r²SCAN run on orthorhombic Ag₂CdSnTe₂Se₂ in Fmm2, orthorhombic finished: G-modulus = 13 GPa, modulus of elasticity = 35 GPa
r²SCAN run on cubic Sc₁₂Co₆In in Im3̄, cubic finished: ρ_calc = 4.60 g/cm3, energy above the convex hull of competing phases = 47 meV/atom, crystal binding energy relative to isolated atoms = 4.38 eV atom⁻¹, DOS at the Fermi level = 0.67 per eV per atom
r2SCANh run on monoclinic La₁₂Bi₃NbO₂₈ in P2/m, monoclinic, no spin finished: formation energy = -3.10 eV atom⁻¹
r²SCAN run on MgCo6Ge6 in P6/mmm finished: formation energy = -0.08 eV atom⁻¹
HSE06 run on K2V3O8 in P4bm finished: theoretical band gap = 2.88 eV; vs observed: optical gap = 0.5 eV (in the basal plane, ab-plane reflectance with Kramers-Kronig analysis)
r²SCAN run on Nb4O5 in P42/nmc finished: ρ_calc = 7.02 g/cm3, energy above the convex hull of competing phases = 15 meV/atom, crystal binding energy relative to isolated atoms = 6.82 eV atom⁻¹
r²SCAN run on orthorhombic LaOS in Cmce, orthorhombic, (310) slab finished: surface energy σ = 0.81 J m⁻²
r²SCAN run on monoclinic ThTa₂O₇ in C2/m, monoclinic, (401̄) slab finished: surface energy σ = 0.97 J m⁻²